DFT results

Calculations on Sc3In2Al2N7 (R-3m) with DFT-r2SCAN yield a volume of 10.8 Å³/atom. Calculations on monoclinic Sn2Mg (C2/m, no. 12) with PET-OMat-S (machine-learned potential) (remark: doubtful: it relaxed to a cell whose proportions differ from the given one's by over 8%) yield a volume of 26.0 Å³/atom. With DFT-r2SCAN, we obtain for CaCu (Cmcm) a volume of 23.6 Å³/atom. Calculations on tetragonal Na2BF5 (I4_1/amd, no. 141) with DFT-r2SCAN yield a volume of 13.2 Å³/atom. With DFT-HSE06, we obtain for trigonal CuSrLiF6 (P312, no. 149) (uniaxial strain ε = +2.25% along [1-100]) a volume of 13.4 Å³/atom. With r2SCAN+D4, we obtain for SC16 AlAs a volume of 20.9 Å³/atom. Experimentally, AlAs (F-43m) has a volume of 22.67 Å³/atom (diffraction). Calculations on ZnSiP2 (P-4m2) with r2SCAN+SOC yield a volume of 18.9 Å³/atom. With PET-OMAD-S (machine-learned potential), we obtain for tetragonal AlGa6ScN8 (P-42m, no. 111) a volume of 11.6 Å³/atom. With DFT-r2SCAN, we obtain for orthorhombic Sn2Ni (Pnnm, no. 58) a volume of 20.9 Å³/atom. Calculations on orthorhombic GaZr3 (Pmmn, no. 59) with DFT (LDA) yield a volume of 19.6 Å³/atom. Calculations on monoclinic Ir3Ru2NiSc6 (C2/m, no. 12) with r2SCAN+SOC yield a volume of 16.3 Å³/atom. With DFT-HSE06, we obtain for SrNiSnGe2 (I4mm) a volume of 20.8 Å³/atom. With DFT-r2SCAN, we obtain for hexagonal MnHfGe (P-62m, no. 189) a volume of 16.6 Å³/atom. Calculations on hexagonal BiNaK2 (P6_3/mmc, no. 194) with DFT-HSE06 yield a volume of 39.8 Å³/atom. With DFT-PBEsol, we obtain for cubic Na3TeF (Pm-3m, no. 221) (uniaxial strain ε = +1.2% along [111]) a volume of 20.5 Å³/atom. With DFT-HSE06, we obtain for Ta4CuNi2 (Cmmm) a volume of 14.8 Å³/atom.